First-principles data

According to DFT-PBEsol, cubic Sc2RuCo(110) [Fm-3m, cubic] (slab thickness = 8.8 Å) has a calculated band gap of 0.00 eV.
According to DFT-HSE06, hexagonal Y2SnN [P6_3/mmc, hexagonal] has a calculated band gap of 0.00 eV.
At the DFT-HSE06 level, a (001) film of Y3Cu2Zn4 (about 8 Å thick (on the ordered crystal's own axes), with Sc for the outermost Y) shows a calculated band gap of 0.00 eV.
According to PBE0-1/3, monoclinic Li2RaGeTe3Se [Cm, monoclinic] has a calculated band gap of 2.50 eV.
According to DFT-PBEsol, Mn3Ge [R-3m] has a calculated band gap of 0.00 eV. Measurements on Mn3Ge (phase not stated) find a band gap of 0 eV (a metal, no gap).
According to v2-sregTM, layered perovskite distrontium ruthenate(001) [I4/mmm, tetragonal] (slab thickness = 19.0 Å) has a calculated band gap of 0.00 eV.
At the HSEsol level, orthorhombic CdZnO2(010) [Pna2_1, orthorhombic] (slab thickness = 3.4 Å) shows a calculated band gap of 3.19 eV.
At the DFT-HSE06 level, L12 Ni3In(311) (slab thickness = 6.7 Å) shows a calculated band gap of 0.00 eV. Experiment gives bulk Ni3In (P63/mmc) a band gap of 0 eV (a metal, no gap).
According to HISS, the (101) surface of Y2Ti2O5S2 [I4/mmm] (11.1 Å film) has a calculated band gap of 2.61 eV. In experiments on bulk Y2Ti2O5S2 (Ruddlesden-Popper type layered perovskite, tetragonal, I4/mmm), the band gap is 1.9 eV (powder, UV-vis diffuse reflectance spectroscopy).
According to DFT (LDA), tetragonal CaPdBN(100) [P4/nmm, tetragonal] (slab thickness = 16.8 Å) has a calculated band gap of 0.00 eV.
At the r²SCAN+SOC level, PtZnIn [F-43m] shows a calculated band gap of 0.00 eV.
According to HSE12s, the (010) surface of In2GaP2Sb [Cm] (8.4 Å film) has a calculated band gap of 1.65 eV.